Simulation summary

Within r2SCAN+rVV10, Cd2InBi5 (Cm) is found to have a cell volume per atom of 30 Å³/atom.
Within HSE06, Bi2 S4 Sr3 Te2 (R3̄m) is found to have a calculated min. direct gap of 1.56 eV.
Within r2SCANh, Be8Sn7CAs12P4 (P1) is found to have a cell volume per atom of 21 Å³/atom.
Within r2SCAN+rVV10, the (110) surface of Cd2 S1 Se1 (I4̄2d) is found to have an ionization potential (semilocal DFT) of 6.12 eV and a CBM depth below vacuum (semi-local functional) of 4.83 eV.
Within r2SCAN+rVV10, the (120) surface of ZrTi2Ge (P42/n) is found to have a specific surface energy of 2.1 J/m^2.
GaTa4Te4Se4 (F-43m) was studied in r²SCAN, where its calculated electronic band gap equals 0.0 eV.
Ti3Mn2Hg (P4/mmm) was studied in r²SCAN, where its largest local moment equals 2.89 μB, its magnetization equals 0.00 T, its unsigned degree of spin polarisation at EF equals 0.00 % and its energy of the lowest non-ferromagnetic order relative to the ferromagnetic state equals -43 meV per magnetic atom.
Within r2SCAN+rVV10, the (11-20) surface of HgBiAs (P3m1) is found to have a work function of 4.2 eV.
Within r2SCAN+U+rVV10, Cr3(PO4)2 (P21/c) is found to have a total magnetic moment per atom of 0.0 μ_B/atom.
Within HSE06+D3, Ag2CdSiS4 (I-42m) is found to have a calculated electronic band gap of 2.2 eV. In experiments on Ag2CdSiS4 (Pmn21), the band gap is 2.56 eV (powder, diffuse reflectance).
The (001) surface of Pt1 Sc1 Zn2 (Pmmn) was studied in r²SCAN, where its work function equals 4.4 eV.
Within PBEsol, the (100) surface of Ta4N5 (I4/m) is found to have a work function of 3.8 eV.